Calculated properties

Zn3SeTe2 (Imm2) by DFT-PBEsol → calculated smallest direct gap 1.021 eV
tetragonal HfO2, +1% uniaxial strain along [001] by GW (G₀W₀@PBE) → calculated smallest direct gap 6.259 eV [experiment: unstrained HfO2 (monoclinic, P21/c): smallest direct gap 5.61 eV (powder, 300 K, diffuse reflectance)]